Within PBE, ordered NbAs0.5P0.5 (space group Imm2) (+1% isotropic strain within the (001) plane) is found to have a mean atomic volume of 17.0 Å³/atom.
Ti6ZnSn intermetallic (space group P-6m2) (+1% isotropic strain within the (11-20) plane) was studied in PBEsol, where its mean atomic volume equals 16.7 Å³/atom.
Sr2PtO2S2 (space group Imm2) (+0.5% uniaxial strain along [001]) was studied in PBE, where its mean atomic volume equals 19.3 Å³/atom.
CoCu2 intermetallic (space group C2/m) was studied in PBE, where its mean atomic volume equals 11.7 Å³/atom.
Heusler ZnCo2Ge was studied in r²SCAN, where its mean atomic volume equals 11.5 Å³/atom.
NaIn intermetallic (space group R-3m) was studied in PBE, where its mean atomic volume equals 27.9 Å³/atom. In experiments on NaIn (Fd-3m), the volume is 24.63 Å³/atom (diffraction).
BeCe2As2Te (space group P-6m2) (under an applied pressure of 3 GPa) was studied in PBEsol, where its mean atomic volume equals 28.9 Å³/atom.
Within PBEsol, polar orthorhombic HfO2 (space group Pca21) (-1.2% isotropic strain within the (001) plane) is found to have a mean atomic volume of 10.7 Å³/atom. In experiments on unstrained HfO2 (P21/c), the volume is 11.53 Å³/atom (diffraction).
the potassium lutetium silver antimonide KLuAg8Sb4 (space group C2/m) was studied in PBE, where its mean atomic volume equals 22.8 Å³/atom.
half-Heusler YNiBi (space group F-43m) (-1.5% biaxial strain in the (001) plane) was studied in PBEsol, where its mean atomic volume equals 21.3 Å³/atom.
Within PBEsol, B20 CoGe (under an applied pressure of 4 GPa) is found to have a mean atomic volume of 11.7 Å³/atom.
the sodium chromium nickel oxide Na2CrNiO4 (space group Imma) was studied in PBE+U, where its mean atomic volume equals 10.4 Å³/atom.
Hf2ZrCN2 (space group Imm2) was studied in LDA, where its mean atomic volume equals 11.6 Å³/atom.
Within PBEsol, ZrCoH3 (space group Cmcm) is found to have a mean atomic volume of 7.6 Å³/atom.
Within PBE, C15 ScAl2 (under uniaxial strain of -1.5% in the [111] direction) is found to have a mean atomic volume of 18.0 Å³/atom.
the yttrium manganese silicide YMn2Si2 (space group I4/mmm) was studied in PBEsol, where its mean atomic volume equals 15.1 Å³/atom.